Compound, Space group, Case, Method, Atomic volume [Å³ per atom], lab value
B2 CoGa, Pm-3m, -, PBEsol, 11.5, volume = 11.92 Å³/atom (diffraction)
B2AsSb, P-4m2, at p = 4 GPa, r2SCAN, 15.4, -
hexagonal La2O3, P-3m1, at 2.5 GPa, PBEsol+D3(BJ), 15.3, La2O3 (Ia-3) at ambient pressure: volume = 18.62 Å³/atom (diffraction)
B2 RuTi, Pm-3m, -, r2SCAN, 14.5, volume = 14.47 Å³/atom (diffraction)
SnAg2Au, P-3m1, -, PBEsol, 18.8, -
ZnBeS2, P6_3mc, -, PBEsol, 16.7, -
hcp cadmium, P6_3/mmc, at p = 2 GPa, WC, 20.1, Cd (P63/mmc) at ambient pressure: volume = 21.59 Å³/atom (diffraction)
anatase titanium dioxide, I4_1/amd, at p = 5 GPa, Buckingham (force field), 11.0, "TiO2 (I41/amd) at ambient pressure: volume = 11.35 Å³/atom (298 K, diffraction)"
diamond-cubic Ge, Fd-3m, -, GFN1-xTB (tight binding), 24.4, "volume = 22.64 Å³/atom (298 K, diffraction)"
GaSrGeH, P3m1, -, LDA, 18.0, -
Ca4Te3Se, Pm-3m, -, PET-OMAD-S (machine-learned potential), 29.7, -
rock salt lanthanum monoselenide, Fm-3m, -, LDA, 26.8, volume = 27.60 Å³/atom (diffraction)